First-principles data

AlGa2InP4 (R3m, rhombohedral) by PET-OMAD-S (machine-learned potential) => volume 21.5 Å³/atom
rock-salt CdO by PET-OMat-S (machine-learned potential) => volume 13.7 Å³/atom; vs observed: volume 12.95 Å³/atom (diffraction)
TiSi2O6 (C2) by MACE-MPA-0 (machine-learned potential) => volume 15.2 Å³/atom
orthorhombic Ba2SiO4 (Pnma) by rigid-ion Morse (force field) => volume 16.5 Å³/atom; vs observed: volume 15.84 Å³/atom (diffraction)
Mo2N (R-3m) by DFT-LDA => volume 11.6 Å³/atom; vs observed: Mo2N (I41/amd): volume 11.76 Å³/atom (diffraction)
SnRb8GeS8 (F-43m, cubic), uniaxial [001] strain of +0.5% by MACE-MPA-0 (machine-learned potential) => volume 34.0 Å³/atom
VAgK2S4 (Fddd, orthorhombic) by PET-MAD-S 1.6 (machine-learned potential) => volume 26.1 Å³/atom; vs observed: volume 26.18 Å³/atom (diffraction)
Sn3Ge4Si3 (Cm), -3% biaxial strain in the (001) plane by MACE-MPA-0 (machine-learned potential) => volume 24.7 Å³/atom
Mn2PBr (Cm), -1% uniaxial strain along [100] by DFT (PBE) => volume 19.8 Å³/atom
Ga3N2Bi (I-4m2, tetragonal) by PET-OMAD-S (machine-learned potential) => volume 16.8 Å³/atom
NiPdSi (F-43m, cubic) by DFT (PBEsol) => volume 14.1 Å³/atom
MoNbSe2S2 (P-6m2, hexagonal) by PBE+D3(BJ) => volume 19.1 Å³/atom
Ti2YKO6 (Amm2, orthorhombic) by DFT (PBE) => volume 12.1 Å³/atom
Al3Co (P4/mmm, tetragonal), uniaxial [100] strain of +1.2% by DFT (PBE) => volume 14.3 Å³/atom
NbBiSn2O6 (Pmm2, orthorhombic) by rVV10 => volume 17.1 Å³/atom
Ga2PAs (Pmn21, orthorhombic), (001)-plane biaxial strain: -2% by DFT (PBEsol) => volume 20.8 Å³/atom